Calculations on wurtzite ZnS (P63mc) (started as wurtzite) with DFT (PBEsol) yield an atomic volume of 19.2 Å^3/atom. When it is measured, the volume is 19.81 Å³/atom (diffraction). With DFT (PBEsol), we obtain for tetragonal dimanganese arsenide (P4/nmm, No. 129) (spins alternating (110) planes) an atomic volume of 13.1 Å^3/atom. Measurements on Mn2As (P4/nmm) find a volume of 14.86 Å³/atom (diffraction). With r2SCAN+rVV10, we obtain for tetragonal CoMnLi2P2 (P-4m2, No. 115) (-0.5% biaxial strain in the (001) plane) an atomic volume of 13.1 Å^3/atom. Calculations on cubic MoPbO3 (at 6 GPa) with DFT (PBEsol) yield an atomic volume of 12.2 Å^3/atom. Calculations on cubic ZnMn (Pm-3m, No. 221) with WC yield an atomic volume of 12.7 Å^3/atom. In the lab, it shows a volume of 14.47 Å³/atom (diffraction). With r2SCAN+D3(BJ)-ATM, we obtain for orthorhombic VTi2ZrSi4 (Pmmm, No. 47) (at 6 GPa) an atomic volume of 14.1 Å^3/atom. Calculations on hcp rhenium (at 2.5 GPa) with EAM (force field) yield an atomic volume of 14.6 Å^3/atom. As measured, Re (P63/mmc) at ambient pressure has a volume of 14.71 Å³/atom (diffraction). Calculations on tetragonal barium titanium oxide with SevenNet-l3i5 (machine-learned potential) yield an atomic volume of 13.5 Å^3/atom. In experiments on BaTiO3 (P4mm), the volume is 12.85 Å³/atom (diffraction). Calculations on trigonal Al2Ta5TiC4 (P3m1, No. 156) (-1.6% uniaxial strain along [11-20]) with DFT (LDA) yield an atomic volume of 12.7 Å^3/atom. Calculations on rhombohedral C2Si3 (R3m, No. 160) with PET-OMat-S (machine-learned potential) yield an atomic volume of 11.8 Å^3/atom. Calculations on rhombohedral ordered Cd0.5Zn0.5Te (R3m, No. 160) (-1.5% biaxial strain in the (0001) plane) with MACE-MPA-0 (machine-learned potential) yield an atomic volume of 32.6 Å^3/atom. Calculations on ilmenite-type zinc metagermanate with PBE+rVV10L yield an atomic volume of 10.3 Å^3/atom. With PET-OMAD-S+D3(BJ) (machine-learned potential), we obtain for GaAl4P5 (Cm) (-2% biaxial strain in the (001) plane) an atomic volume of 19.4 Å^3/atom. Calculations on trigonal ordered Mg0.5Zn0.5O (P3m1, No. 156) (+1.5% uniaxial strain along [0001]) with DFT (PBEsol) yield an atomic volume of 11.9 Å^3/atom. Calculations on tetragonal gadolinium copper oxide (I4/mmm, No. 139) (-0.5% uniaxial strain along [001]) with PET-OMat-S (machine-learned potential) yield an atomic volume of 13.0 Å^3/atom. Experiment gives unstrained Gd2CuO4 (I4/mmm) a volume of 12.85 Å³/atom (diffraction). Calculations on monoclinic ordered Ge0.75Si0.25O2 (P2/m, No. 10) (+0.8% biaxial strain in the (010) plane) with DFT (PBEsol) yield an atomic volume of 9.2 Å^3/atom.